Computed values

Pt-Cu-Al compound Pt<sub>2</sub>CuAl<sub>3</sub> in P-3m1, No. 164
functional: HSE06
calculated bandgap energy: 0.00 eV

CdSrO2 in R-3m, #166
functional: r²SCAN
atomic volume: 15.0 Å3/atom

La-Al compound La<sub>3</sub>Al in I4/mmm, No. 139
functional: PBEsol
remark: doubtful
c-axis Drude plasma frequency: 4.184 eV

ordered AlTa<sub>0.5</sub>Nb<sub>0.5</sub>O<sub>4</sub> in Immm, No. 71
functional: SG4
harmonic average of the effective mass of holes over crystal directions: 1.652 m_0

BaMg2Cu2 in I4/mmm
functional: MACE-MPA-0 (machine-learned potential)
frequency of the lowest Γ-point optical mode (negative values denote imaginary frequencies): 90.55 1/cm

ordered In<sub>0.4</sub>Al<sub>0.6</sub>P<sub>0.4</sub>As<sub>0.6</sub> in R3m, No. 160
functional: r²SCAN
atomic volume: 24.0 Å3/atom

indium gallium thallium antimonide (InGaTlSb<sub>3</sub>) in Cc, No. 9
functional: PBEsol
calculated bandgap energy: 0.00 eV

orthorhombic perovskite BiInO<sub>3</sub> in Pna2<sub>1</sub>, No. 33, +2.4% biaxial strain in the (001) plane
functional: r²SCAN+D4
ε(0): 48.9
measured: BiInO3 (Pnma): static permittivity 45 (film, impedance analyser)

strontium iridium aluminum silicide (Sr<sub>2</sub>Ir<sub>2</sub>AlSi) in P4mm, No. 99, -3% biaxial strain in the (001) plane
functional: r²SCAN
atomic volume: 24.1 Å3/atom

indium titanium aluminum antimonide (InTiAl<sub>2</sub>Sb<sub>4</sub>) in I-4, No. 82
functional: vdW-DF2
magnetization M: 0.12 μB/atom

CaGeIn4Se8 in R3m
functional: SevenNet-0 (machine-learned potential)
frequency of the lowest Γ-point optical mode (negative values denote imaginary frequencies): 32.78 1/cm

lutetium gallium selenide (LuGaSe<sub>2</sub>) in R-3m, No. 166
functional: TASK
m<sub>e</sub>*: 0.61 m_0